Simulation summary

Crystal & Symmetry & System & lab value & Theory & Remark & Result \\
\hline
C4H4N8 & P2_1/c & - & volume 10.39 Å³/atom (93 K, diffraction) & SevenNet-l3i5+D3(BJ) (machine-learned potential) & doubtful: it relaxed to a cell whose proportions differ from the given one's by over 8% & volume 10.0 Å³/atom \\
4H-germanium carbide & P6_3mc & uniaxial strain ε = -4.5% along [0001] & - & LDA & - & hole mass (harmonic mean over directions) 0.407 m_e \\
In2PbFeCl6 & R-3 & -2.4% uniaxial strain along [11-20] & - & AM05 & - & calculated band gap 0.00 eV \\
PtSeBr & C2/m & - & - & rev-vdW-DF2 & doubtful: it relaxed to a cell whose proportions differ from the given one's by over 8% & hole mass (harmonic mean over directions) 1.074 m_e \\
CsNa2Cl3 & P-3m1 & - & - & PBEsol0 & - & volume 27.0 Å³/atom \\
TiNiCu2 & P4/nmm & - & - & r²SCAN & - & energy of formation -0.19 eV/atom \\
carbonyl sulfide & R3m & 8 GPa & COS (R3m): refractive index 1.574 (film, at 670 nm, 50 K, two-angle laser interferometry) & HSE06+BSE & - & binding energy of the lowest direct exciton 1.880 eV; energy of the lowest bright exciton 3.521 eV; refractive index at 589 nm with excitons 2.116 \\
AgPd5Cd2 & I4/mmm & - & - & HSE06 & doubtful: it includes the strain energy of another functional's geometry & energy of formation -0.37 eV/atom \\
Fe2WCSn & P4/mmm & - & - & WC & - & density of states within about 0.2 eV of the Fermi level 0.633 states/eV per atom; spin polarisation near the Fermi level -43.32 %; largest spin moment on one atom 1.824 μB \\
HfGeSe & P4/nmm & - & - & PBEsol & - & energy of formation -1.03 eV/atom \\
Pb2ZnS2Se & Cmc2_1 & fixed Cd2ZnS2Se cell & - & PBEsol & doubtful & hole mass (harmonic mean over directions) 0.444 m_e \\
CaCoIn & Pnma & - & - & HSE06 & - & density of states within about 0.4 eV of the Fermi level 0.605 states/eV per atom \\
ordered Sn0.25Ge0.5Si0.25Se2 & P-4 & - & - & PBEsol & - & lowest optical phonon at the zone centre (negative if imaginary) 32.48 cm⁻¹ \\
thiourea (CH4N2S) & Pnma & at 1.5 GPa & CH4N2S (Pnma) at ambient pressure: volume 11.27 Å³/atom (diffraction) & rVV10 & - & volume 9.7 Å³/atom \\
Rb4CdAs2 & R-3m & on the lattice of K4CdAs2 & - & PBEsol & - & hole mass (harmonic mean over directions) 1.469 m_e; shear modulus (Hill average) 7.48 GPa; Young's modulus (Hill average) 20.17 GPa; elastic constant C11 34.63 GPa; elastic constant C12 17.02 GPa \\
CoPd5 & R32 & ε_biax = -1% in the (0001) plane & - & PBEsol & - & density of states within about 0.2 eV of the Fermi level 1.284 states/eV per atom; spin polarisation near the Fermi level -65.41 %; largest spin moment on one atom 2.247 μB; energy relative to the unstrained cell 3.046 meV/atom; mean in-plane stress, positive in tension -3.767 GPa \\
BaMn2Si2 & I4/mmm & - & - & r²SCAN & doubtful: it relaxed to a cell whose proportions differ from the given one's by over 8% & density of states within about 0.2 eV of the Fermi level 0.241 states/eV per atom; shear modulus (Hill average) 54.39 GPa; Young's modulus (Hill average) 126.5 GPa; largest spin moment on one atom 3.961 μB; Poisson's ratio (Hill average) 0.163; longitudinal speed of sound in a polycrystal 5.271 km/s \\
ordered Ga0.5Al1.5BN3 & P3m1 & - & - & PET-OMat-S (machine-learned potential) & without LO-TO splitting & top optical phonon 1147 cm-1 \\
manganese disulfide & P-3m1 & +3.6% (0001) biaxial strain, out-of-plane dimension fixed & - & rev-vdW-DF2 & - & net moment 0.97 μB/atom \\
Y2IrPd3 & R-3m & at 4 GPa & - & r²SCAN & - & lattice constant a 5.288 Å; lattice constant c 13.31 Å; density 10.65 g/cm³; mean distance to the nearest neighbour 2.805 Å; shortest distance from Ir to its first shell of neighbours 2.693 Å; longest distance from Ir to its first shell of neighbours 2.693 Å \\
NaLiTiF6 & P312 & - & - & LDA & - & energy of formation -3.66 eV/atom \\
Hf3C2Sb & P6_3/mmc & - & - & BEEF-vdW & - & volume 15.8 Å³/atom \\
USbAsO6 & - & nanosheet & - & HSE06 & - & lattice constant a 4.038 Å; lattice constant b 13.38 Å; mean distance to the nearest neighbour 1.828 Å; height between the outermost atoms 3.265 Å; shortest distance from U to its first shell of neighbours 1.748 Å; longest distance from U to its first shell of neighbours 1.760 Å \\
mercurous iodide & P6_3mc & 0.5 GPa & - & r2SCAN+D4 & - & enthalpy relative to the I4/mmm structure 326.3 meV/atom \\
Ga2STe2 & Imm2 & +0.75% biaxial strain in the (100) plane & - & PBEsol & - & mean electron mass 0.30 m_e \\
PbGeBr4 & P2/m & - & - & LDA & - & energy of formation -1.02 eV/atom \\
ZrTi5AlAs2 & Amm2 & fixed Hf5ZrAlAs2 cell & - & HSE06 & - & density of states within about 0.2 eV of the Fermi level 0.257 states/eV per atom \\
SiO2 & P21 & +1.5% shear strain between [100] and [010] & unstrained SiO2 (P42/mnm): optical gap 8.75 eV (single crystal, 290 K, optical absorption threshold) & HSE06 & - & calculated smallest direct gap 7.420 eV; hole mass (harmonic mean over directions) 2.135 m_e; energy relative to the unstrained cell 0.295 meV/atom; shear stress 0.378 GPa \\
Fe5Sn & P4/mmm & - & - & LDA (VWN) & - & density of states within about 0.2 eV of the Fermi level 0.839 states/eV per atom; spin polarisation near the Fermi level -28.94 %; largest spin moment on one atom 2.578 μB \\
TiSn2Pt2Se10 & P3m1 & - & - & Hartree-Fock & doubtful & calculated smallest direct gap 6.013 eV \\
MnPb4 & Fmmm & fixed MnSn4 cell & - & MVS & - & net moment 0.00 μB/atom \\
CaPdCuGa2 & I-4m2 & 7.5 GPa & - & LDA & - & calculated band gap 0.00 eV \\